vdW-DF-cx run on LaSiAl (No. 194), using the LaGaAl cell parameters (remark: doubtful) finished: electronic DOS in a window of about ±0.2 eV centered on the Fermi energy = 0.302 states/eV per atom
WC run on CdBeSi2As4 (No. 82) finished: electron band mass = 0.24 m_e
SevenNet-0 (machine-learned potential) run on CoHf2P (No. 38) finished: volume per atom = 16 Å³/atom
DFT (LDA) run on Pb3Ge4 (No. 166) (remark: doubtful: it includes the strain energy of another functional's geometry) finished: formation energy per atom = 0.2 eV atom⁻¹
TPSSh run on Hg4S2SeTe (I-42m), on the lattice of Cd4S2SeTe finished: calculated bandgap = 0.0 eV
DFT-PBEsol run on Na3PTe4 (No. 217) finished: incompressibility = 19 GPa
DFT-PBEsol run on GaFrO2 (No. 122) finished: static k value = 14
rSCAN run on beta-YAl3 (R-3m) finished: electronic DOS in a window of about ±0.4 eV centered on the Fermi energy = 0.321 states/eV per atom
PET-MAD-S 1.6 (machine-learned potential) run on MgZnSeS (P1), -1.2% biaxial strain in the (001) plane finished: volume per atom = 22 Å³/atom
DFT-HSE06 run on orthorhombic PdSi, -1.2% uniaxial deformation along [001] finished: calculated bandgap = 0.0 eV; vs lab value: unstrained PdSi (B31, Pnma): band gap = 0 eV (a metal, no gap)
DFT-r2SCAN run on ordered AlP0.8As0.2 (No. 119), -2.4% uniaxial deformation along [100] finished: lowest zone-center optical phonon frequency (negative if imaginary) = 90.05 1/cm, mean κ_lat (T = 300 K) = 53.24 W/(m·K), κL perpendicular to c at 300 K = 63.17 W/(m·K), lattice thermal conductivity (κxx + κyy + κzz)/3 at 300 K with one isotope per element = 53.24 W/(m·K)
DFT-HSE06 run on NbAu3 (P63/mmc) (remark: doubtful: it includes the strain energy of another functional's geometry) finished: formation energy per atom = 0.1 eV atom⁻¹
DFT-r2SCAN run on Cd2Li2K2Se3S (No. 5), using the Rb2Li2Cd2Se3S cell parameters finished: calculated bandgap = 2.0 eV
MACE-MPA-0 (machine-learned potential) run on AlGaLi2O4 (No. 82) finished: GH = 51.67 GPa, modulus of elasticity (Hill average) = 129.7 GPa, elastic constant C11 = 122.7 GPa, elastic constant C12 = 57.20 GPa, elastic constant C13 = 77.46 GPa, elastic constant C33 = 133.5 GPa
DFT-r2SCAN run on Zn4Pd2Ta5Zr (No. 139) finished: volumetric mass density = 12.33 g/cm3, mean nearest-neighbour (NN) spacing = 2.729 Å, a-axis lattice constant = 4.864 Å, unit-cell parameter c = 16.74 Å, mean separation ⟨d⟩ between zirconium and its 8 closest neighbors = 2.842 Å, mean separation ⟨d⟩ between tantalum and its 8 closest neighbors = 2.776 Å
SevenNet-0 (machine-learned potential) run on MoV3Se2Te6 (No. 156) (remark: doubtful: it includes the strain energy of another functional's geometry) finished: formation energy per atom = -0.4 eV atom⁻¹
PET-OMat-S (machine-learned potential) run on Cu3AgPd2 (No. 123) finished: incompressibility = 135 GPa
DFT-PBEsol run on ZnHgRb2F6 (No. 225) finished: GH = 22.65 GPa, modulus of elasticity (Hill average) = 61.17 GPa, elastic constant C11 = 112.3 GPa, elastic constant C12 = 46.16 GPa, elastic constant C44 = 17.51 GPa
HLE17 run on CsK3Cl4 (Cmmm) finished: electron band mass = 0.52 m_e
LDA+SOC run on Rb6Te2SeS (P3) (remark: doubtful: it includes the strain energy of another functional's geometry) finished: formation energy per atom = -1.0 eV atom⁻¹
DFT-PBEsol run on TaGe (P-6m2) finished: volume per atom = 16 Å³/atom
DD-r2SCANH run on Li3Fr2Cl5 (No. 12) finished: calculated Eg^dir = 8.081 eV
DFT-r2SCAN run on CdY3N (Pmmm) (remark: without LO-TO splitting) finished: highest phonon wavenumber at q = 0 (without LO–TO splitting) = 401 1/cm
DFT-HSE06 run on Mg2PN3 (Cmc21), -0.5% uniaxial strain along [001] finished: calculated bandgap = 5.1 eV; vs lab value: unstrained Mg2PN3 (Cmc21): band gap = 5.0 eV (powder, diffuse reflectance)
AM05 run on RuSrBa2S6 (No. 148) (remark: not the ground state; doubtful: it includes the strain energy of another functional's geometry) finished: formation energy per atom = -1.0 eV atom⁻¹
PET-MAD-S 1.6 (machine-learned potential) run on SrAl2GaGe (Imm2) finished: formation energy per atom = -0.3 eV atom⁻¹
r2SCAN+SOC run on In4ZnN4S (No. 160), (0001) biaxial strain, ε = -1% finished: strain energy per atom = 2.650 meV per atom, average in-plane normal stress (+ tensile, − compressive) = -2.632 GPa
DFT-PBEsol run on TiLuNO2 (No. 24), using the LaTiNO2 cell parameters finished: average electronic part of the relative permittivity = 8.141, direction-averaged n(0) = 2.853
DD-r2SCANH run on AlZnBO4 (No. 82), at 12 gigapascals finished: calculated bandgap = 8.6 eV
DFT-r2SCAN run on PbSn2Si5 (No. 8) finished: mean separation ⟨d⟩ between tin and its 4 closest neighbors = 2.635 Å, mean separation ⟨d⟩ between lead and its 4 closest neighbors = 2.684 Å
DFT-PBEsol run on GaNbSc (No. 129) finished: electronic DOS in a window of about ±0.2 eV centered on the Fermi energy = 0.631 states/eV per atom, elastic constant C11 = 128.9 GPa, elastic constant C12 = 138.8 GPa, elastic constant C13 = 56.80 GPa, elastic constant C33 = 213.9 GPa, elastic constant C44 = 56.51 GPa
rVV10 run on Ge2O3 (No. 148) finished: electron band mass = 1.35 m_e